Formula  Space group  Method  Result  experiment
hexagonal potassium hexafluorosilicate  No. 186  DFT-r2SCAN  atomic volume 13.8 Å^3/atom  volume = 14.16 Å³/atom (diffraction)
BrO$_4$WY  No. 12  r2SCAN shifted to the HSE06 gap  refractive index for 589 nm light polarised parallel to the b-axis 1.91; 589 nm refractive index for polarization 3° off the c-axis 2.02; refractive index at 589 nm nearly normal to the bc plane 2.04  -